2H-WS₂ by r2SCAN+rVV10, quasi-harmonic to first order → thermal expansion along c at 300 K by r2SCAN 9.5 10⁻⁶/K
TbMgB₅O₁₀ (No. 14) by r2SCAN, quasi-harmonic to first order → thermal expansion along c at 300 K by r2SCAN 6.2 10⁻⁶/K
SrZrO₃ (No. 62) by r2SCAN, quasi-harmonic to first order → thermal expansion along c at 300 K by r2SCAN 11.8 10⁻⁶/K [lab value: linear thermal expansion coefficient 12.09 10⁻⁶/K (orthorhombic perovskite, along c, 295 to 953 K, high-temperature powder XRD)]
Sr₂SiO₄ (No. 62) by r2SCAN, quasi-harmonic to first order → thermal expansion along c at 300 K by r2SCAN 13.3 10⁻⁶/K
α-TbB₃O₆ by r2SCAN, quasi-harmonic to first order → thermal expansion along c at 300 K by r2SCAN 12.8 10⁻⁶/K
calcite-type ScBO3 (R-3c) by r2SCAN, quasi-harmonic to first order → thermal expansion along c at 300 K by r2SCAN 10.9 10⁻⁶/K [lab value: linear thermal expansion coefficient 9.72 10⁻⁶/K (calcite type, along c, 298 K)]
RhBO3 (R-3c) by r2SCAN, quasi-harmonic to first order → thermal expansion along c at 300 K by r2SCAN 11.2 10⁻⁶/K
Hf₂BeGeTe (No. 187) by r2SCAN+rVV10, quasi-harmonic to first order → thermal expansion along c at 300 K by r2SCAN 10.6 10⁻⁶/K
calcite LuBO₃ (No. 167) by r2SCAN, quasi-harmonic to first order → thermal expansion along c at 300 K by r2SCAN 12.0 10⁻⁶/K [lab value: linear thermal expansion coefficient 13 10⁻⁶/K (calcite, along c)]